Simulation summary

HSEsol predicts that Sn₃SSe₅ (space group P3m1, trigonal) (-4.5% uniaxial strain along [0001]) has a calculated band gap of 0.77 eV. In the lab, unstrained Sn3SSe5 (alloy, P-3m1) shows an optical gap of 1.41 eV (300 K, piezoreflectance).
EAM (force field) predicts that sigma-Ta2Al (space group P42/mnm) (at 7.5 GPa) has a volume of 17.2 Å³/atom.
r2SCAN gives Ca₂ScNbO₆ (space group P4/mmm, tetragonal) (on the lattice of Sr2ScNbO6) (remark: doubtful) an electron effective mass of 0.46 m_e.
PBE predicts that TiNbAlC (space group P6̄m2, hexagonal) (P-6m2 order with 0% unlike pairs) has a density of states within about 0.4 eV of the Fermi level of 0.367 states/eV per atom.